DFT results

MACE-MPA-0 (machine-learned potential) run on orthorhombic Al4RuNiCo2 [Pmm2, #25] finished: shear modulus (Hill average) = 105.1 GPa, Young's modulus (Hill average) = 265.5 GPa, Poisson's ratio (Hill average) = 0.264, longitudinal speed of sound in a polycrystal = 7.079 km/s, transverse speed of sound in a polycrystal = 4.011 km/s, elastic Debye temperature = 576.0 K
EAM (force field) run on monoclinic Au3Cu5Co2Fe2 [Cm, #8] finished: shear modulus (Hill average) = 32.32 GPa, Young's modulus (Hill average) = 89.10 GPa, Poisson's ratio (Hill average) = 0.378, longitudinal speed of sound in a polycrystal = 3.690 km/s, transverse speed of sound in a polycrystal = 1.633 km/s, elastic Debye temperature = 233.4 K
PET-OMat-S (machine-learned potential) run on tetragonal Ni9GeSb2 [P4/mmm, #123] finished: shear modulus (Hill average) = 71.51 GPa, Young's modulus (Hill average) = 188.8 GPa, elastic constant C11 = 252.5 GPa, elastic constant C12 = 134.5 GPa, elastic constant C13 = 137.1 GPa, elastic constant C33 = 250.0 GPa
EAM (force field) run on monoclinic PtFe3 [P2/m, #10] finished: shear modulus (Hill average) = 94.36 GPa, Young's modulus (Hill average) = 250.7 GPa, Poisson's ratio (Hill average) = 0.328, longitudinal speed of sound in a polycrystal = 5.330 km/s, transverse speed of sound in a polycrystal = 2.695 km/s, elastic Debye temperature = 397.5 K
r²SCAN run on tetragonal Y2MgSe4 [I-4, #82] finished: shear modulus (Hill average) = 4.65 GPa, Young's modulus (Hill average) = 13.00 GPa, elastic constant C11 = 22.03 GPa, elastic constant C12 = 20.81 GPa, elastic constant C13 = 17.96 GPa
PBEsol run on monoclinic Rb2AsGeH [P21/m, #11] finished: shear modulus (Hill average) = 9.38 GPa, Young's modulus (Hill average) = 24.56 GPa, Poisson's ratio (Hill average) = 0.309, longitudinal speed of sound in a polycrystal = 2.977 km/s, transverse speed of sound in a polycrystal = 1.565 km/s
EAM (force field) run on TiMo5NiPt [Pmm2] finished: shear modulus (Hill average) = 86.94 GPa, Young's modulus (Hill average) = 229.0 GPa, Poisson's ratio (Hill average) = 0.317, longitudinal speed of sound in a polycrystal = 5.614 km/s, transverse speed of sound in a polycrystal = 2.907 km/s, elastic Debye temperature = 386.4 K
EAM (force field) run on orthorhombic Pd2PtCo [Pmmm, #47] finished: shear modulus (Hill average) = 69.25 GPa, Young's modulus (Hill average) = 189.8 GPa, Poisson's ratio (Hill average) = 0.371, longitudinal speed of sound in a polycrystal = 4.913 km/s, transverse speed of sound in a polycrystal = 2.226 km/s, elastic Debye temperature = 311.0 K
PET-OMat-S (machine-learned potential) run on rhombohedral CoBaF6 [R-3m, #166] finished: shear modulus (Hill average) = 17.46 GPa, Young's modulus (Hill average) = 46.54 GPa, elastic constant C11 = 66.61 GPa, elastic constant C12 = 37.06 GPa, elastic constant C13 = 26.62 GPa, elastic constant C33 = 109.1 GPa
EAM (force field) run on orthorhombic CuCo7 [Imm2, #44] finished: shear modulus (Hill average) = 65.64 GPa, Young's modulus (Hill average) = 175.6 GPa, Poisson's ratio (Hill average) = 0.338, longitudinal speed of sound in a polycrystal = 5.512 km/s, transverse speed of sound in a polycrystal = 2.728 km/s, elastic Debye temperature = 407.4 K
rev-vdW-DF2 run on LiO2I [P42/ncm] finished: shear modulus (Hill average) = 18.75 GPa, Young's modulus (Hill average) = 48.99 GPa, elastic constant C11 = 64.96 GPa, elastic constant C12 = 49.63 GPa, elastic constant C13 = 21.99 GPa
MACE-MPA-0 (machine-learned potential) run on La2YO2 [I4/mmm] finished: shear modulus (Hill average) = 18.79 GPa, Young's modulus (Hill average) = 47.37 GPa, elastic constant C11 = 73.87 GPa, elastic constant C12 = 8.59 GPa, elastic constant C13 = 15.48 GPa, elastic constant C33 = 70.37 GPa
PET-OMAD-S (machine-learned potential) run on monoclinic ordered GaAs0.125P0.375Sb0.5 [C2, #5] finished: shear modulus (Hill average) = 36.14 GPa, Young's modulus (Hill average) = 90.69 GPa, Poisson's ratio (Hill average) = 0.255, Vickers hardness (empirical estimate) = 5.457 GPa, longitudinal speed of sound in a polycrystal = 4.594 km/s, transverse speed of sound in a polycrystal = 2.635 km/s
PET-OMAD-S+D3(BJ) (machine-learned potential) run on monoclinic C14H8Se2 [P21/c, #14], same cell size and shape as C14H8S2 finished: shear modulus (Hill average) = 7.40 GPa, Young's modulus (Hill average) = 19.62 GPa, Poisson's ratio (Hill average) = 0.327
r2SCAN+D3(BJ) run on orthorhombic CO2 [Cmce, #64], under an applied pressure of 0.5 GPa finished: shear modulus (Hill average) = 6.13 GPa, Young's modulus (Hill average) = 15.92 GPa, Poisson's ratio (Hill average) = 0.298; vs expt.: CO2 (Pa-3) at ambient pressure: Poisson's ratio = 0.26 (80 K); CO2 (solid, Pa-3) at ambient pressure: Young's modulus = 13.12 GPa (80 K)
SevenNet-0 (machine-learned potential) run on CsSrH3 [Pm-3m] finished: shear modulus (Hill average) = 13.73 GPa, Young's modulus (Hill average) = 33.86 GPa, elastic constant C11 = 49.01 GPa, elastic constant C12 = 7.19 GPa, elastic constant C44 = 10.30 GPa, Poisson's ratio (Hill average) = 0.233